DFT results

r2SCAN gives D019 trititanium aluminide an imaginary part of the interband dielectric function averaged over 800–2500 nm of 45.8, a ⟨σ_abs⟩/V over the 700–1350 nm band for a small sphere in H₂O of 4.9 μm² per μm³ and a ⟨σ_abs⟩/V over the 400–700 nm band for a small sphere in H₂O of 12.7 μm² per μm³. r2SCAN gives the Ta-Ru compound TaRu2 in Pnma, orthorhombic a net spin moment of 0.00 Bohr magnetons per atom. r2SCAN+rVV10 gives FeCo3Ge in Cmcm a G-modulus of 101 GPa and an elastic modulus of 259 GPa. r2SCAN+rVV10 predicts that Na5Nd4Si4O16F in I-4, tetragonal has a V/N of 12.8 A^3/atom. HSE06 predicts that ScV2O6 (scandium vanadium oxide) in Cm, monoclinic (temperature: 300) has a 4ph share of the total scattering rate of heat-carrying phonons at room temperature (HSE06 phonon BTE) of 16.3 % and a phonon mean free path at 50% cumulative lattice thermal conductivity at room temperature (BTE, HSE06) of 5.4 nm. PBEsol gives Ni7Ir in Fm-3m a net spin moment of 0.53 Bohr magnetons per atom. HSE06 predicts that Ag2FeGeS4 in Pmn21 has a theoretical minimum vertical gap between the valence and conduction bands of 2.17 eV. Boltzmann equation in r2SCAN, with La's mass set to 55 gives pyrochlore lanthanum zirconate (temperature: 300, mass of: La, mass: 55.0) a share of κ_lat due to interband phonon tunnelling at room temperature (r2SCAN, Boltzmann equation, mass substitution on one element) of 19.31 %, a four-phonon scattering fraction for heat-carrying modes at room temperature from the Boltzmann transport equation with r2SCAN and an altered atomic mass for one element of 10.9 %, a mean free path above which phonons carry half of the heat at room temperature (Boltzmann transport equation, r²SCAN, altered mass for one element) of 23.8 nm, an a-axis lattice thermal conductivity κ_lat at room temperature with mass substitution on one element (r2SCAN, phonon BTE) of 3.40 W/(m K), a phonon thermal conductivity along the b axis at room temperature from r²SCAN Boltzmann transport calculations with the mass of one atomic species modified of 3.40 W/(m K) and a r²SCAN Boltzmann transport lattice thermal conductivity κ_lat along c at room temperature with an artificial mass for one element of 3.40 W/(m K). r2SCAN+rVV10 predicts that ordered BeTe0.5S0.5 in I-42d, tetragonal has a theoretical E_gap of 2.56 eV. r2SCAN predicts that thorium monoselenide (ThSe) in Fm-3m, cubic has a bulk modulus B_0 of 107 GPa. As measured, ThSe (Fm-3m) has a bulk modulus of 125 GPa (high-pressure X-ray diffraction). r2SCAN predicts that the (100) surface of TaNiB2 in Pnma (no spin) has a WF of 4.33 eV. r2SCAN predicts that Na2MgGeTe4 in I-42m, tetragonal has a net spin moment of 0.00 Bohr magnetons per atom. r2SCAN gives the (21-31) surface of LiCu6 in R-3 a WF of 4.37 eV. phonons at Γ and the response to a field (r2SCAN+rVV10) predicts that Zn3In2Te6 (zinc indium telluride) in R3, rhombohedral has a static permittivity entered in the AMSET transport calculation of 11.4 and an effective phonon energy for polar optical scattering of 20 meV. r2SCAN+rVV10 predicts that SmAl3Br12 (samarium aluminum bromide) in P3121, trigonal has a bulk modulus B_0 of 10 GPa. r2SCAN, harmonic gives FeZn2 in Cmcm a lowest zone-center optical phonon frequency from r2SCAN (imaginary modes shown as negative) of 56 1/cm, a frequency of the top phonon branch at Γ at the r2SCAN level, ignoring LO-TO splitting of 265 1/cm, a lowest phonon frequency at cell-doubling wave vectors from r2SCAN (negative values denote imaginary modes) of -35 1/cm, a frequency of the most unstable phonon mode from r2SCAN (negative, or 0 if all modes are stable) of -35 1/cm and a maximum phonon wavenumber at the r2SCAN level of 272 1/cm.